First-principles data

Compound & Space group & System & Functional & Remark & Result & expt. \\
\hline
hexagonal HfAuZn$_{4}$ & P6/mmm & (11$\bar{2}$0) face, 4.3 Å film & GGA-PBEsol & - & surface energy 1.29 J/m2 & - \\
AgSn5 & Cmmm & (010) surface, 7.3 Å film & GGA-PBEsol & - & surface energy 0.39 J/m2 & - \\
monoclinic InGaN$_{2}$ & Pc & substitutional As on the N site (site 3 of 4), 1 in 16 & DD-RSH-CAM & - & calculated widest gap near the Fermi level 1.178 eV; calculated gap between filled and empty levels 1.178 eV & In0.5Ga0.5N (alloy, wurtzite, P63mc): band gap 1.75 eV (film, 295 K, optical absorption) \\
LuCd & - & thin (110)-oriented layer, about 13 Å thick & r²SCAN & - & density of states within about 0.2 eV of the Fermi level 0.755 states/eV per atom & - \\
tetragonal TiTa$_{2}$Sb & P4$_{2}$/mmc & - & LAK & - & density of states within about 0.4 eV of the Fermi level 0.915 states/eV per atom & - \\
Ti2PdN & R-3m & neutral Pd vacancy, 28-atom cell & GGA-PBEsol & doubtful: the average over energy may be far from the value at the Fermi level itself, and can even change the other way & density of states within about 0.4 eV of the Fermi level 0.700 states/eV per atom & - \\
monoclinic Sr$_{2}$Mo$_{3}$WS$_{12}$ & C2 & - & HSE & - & calculated band gap 1.15 eV & - \\
La2AlSi & P21/m & (100) surface, 5.8 Å film & r2SCAN+D4 & - & density of states within about 0.2 eV of the Fermi level 1.256 states/eV per atom & - \\
monoclinic Pb$_{5}$STe$_{4}$ & C2/m & (100) face, 12.9 Å film & GAM & - & electron affinity 3.80 eV & - \\
tetragonal Pt$_{2}$ZnGa$_{2}$ & P4/mbm & (100) face, 13.9 Å film & HSE & - & work function 4.91 eV & - \\
orthorhombic ScPtAl & Pnma & neutral Al self-interstitial, 24-atom cell & LDA & - & density of states within about 0.4 eV of the Fermi level 0.540 states/eV per atom & - \\
NaLiTaNbTe4 & C2/m & - & r²SCAN & - & density 7.026 g/cm³; mean distance to the nearest neighbour 2.862 Å; lattice constant a 31.48 Å; lattice constant b 3.799 Å; lattice constant c 6.579 Å; β of the conventional cell 102.0 ° & - \\
Sr8AuAs5 & I-4 & neutral C interstitial, 28-atom cell, from the pure elements & LDA & doubtful: it includes the strain energy of another functional's geometry & formation energy 3.06 eV & - \\
tetragonal Sr$_{2}$Pt$_{4}$CuAl$_{3}$ & P$\bar{4}$m2 & neutral Al antisite on the Pt site (site 2 of 3), 30-atom cell, from the pure elements & HSE & doubtful: it includes the strain energy of another functional's geometry & formation energy 1.91 eV & - \\
BaLa2Co & R-3m & - & r²SCAN & - & volume 37.6 Å³/atom & - \\
monoclinic Pd$_{3}$Ni & C2/m & substitutional Pt on the Pd site (site 1 of 3), 1 in 24 & GGA-PBEsol & - & lattice constant a 5.359 Å; lattice constant b 5.358 Å; lattice constant c 8.072 Å; mean distance from the doped site to its 12 nearest neighbours 2.681 Å; change in volume per atom 0.084 % & - \\